Calculated properties

| Formula | Symmetry | Case | experiment | Method | Remark | Result |
|---|---|---|---|---|---|---|
| GaSi5N8 | No. 6 | pair in the close arrangement | - | DFT (PBE) | - | pair interaction energy (negative = attractive) 0.545 eV |
| FePtNi | No. 156 | (11-20) surface, 6.7 Å thick | - | DFT (PBE) | - | DOS near EF (about ±0.2 eV) 0.981 states/eV per atom; spin polarization around the Fermi energy -51.05 %; largest single-site spin moment (m_max) 3.060 μ_B |
| MgAgAs-type ScAuSn | - | - | volume 22.04 Å³/atom (diffraction) | DFT (PBE) | - | V/N 23.0 Å^3/atom |
| Cd2SSe | No. 166 | (11-20) surface, 8.0 Å thick | - | PW91 | - | computed electronic band gap 0.29 eV |
| B1 scandium monosulfide | - | (001) surface, 7.7 Å thick | - | DFT (PBEsol) | - | average nearest-neighbor distance ⟨dNN⟩ 2.490 Å; slab thickness d between the centres of the outermost atoms 5.482 Å; minimum atomic pair distance r_min 2.392 Å |
| InGaN2 | R-3m | (11-20) surface, 9.4 Å film | - | DFT (PBEsol) | - | work function 4.69 eV |
| Zr2AlN MAX phase | - | (10-10) surface, 5.6 Å thick | - | AM05 | - | DOS near EF (about ±0.2 eV) 0.733 states/eV per atom |
| In2Ga3AlP6 | No. 156 | neutral gallium vacancy (V_Ga) (site 3 of 3), 36-site supercell | - | DFT (PBEsol) | - | average outward breathing displacement of the defect's nearest neighbours -0.136 Å; maximum atomic displacement in the host lattice 0.211 Å |
| SnGe2SeTe2 | No. 156 | (11-20) surface, 6.2 Å thick | - | HSE06 hybrid DFT | - | E_vac − E_CBM 4.14 eV |
| RuCoSi2 | No. 123 | (110) surface, 4.1 Å thick | - | DFT (PBE) | - | DOS near EF (about ±0.2 eV) 0.757 states/eV per atom |
| Sc6YGa3N10 | No. 38 | - | - | DFT (PBEsol) | doubtful: the cell and its end members may not have kept one structure | mixing enthalpy with respect to I4/mmm Sc3Ga2N5 and I4/mmm Sc3Y2N5 46.93 meV/atom |
| rutile vanadium dioxide | - | (100) surface, 9.2 Å thick | - | DFT (PBEsol) | - | DOS near EF (about ±0.2 eV) 0.420 states/eV per atom; spin polarization around the Fermi energy 91.48 %; largest single-site spin moment (m_max) 1.318 μ_B |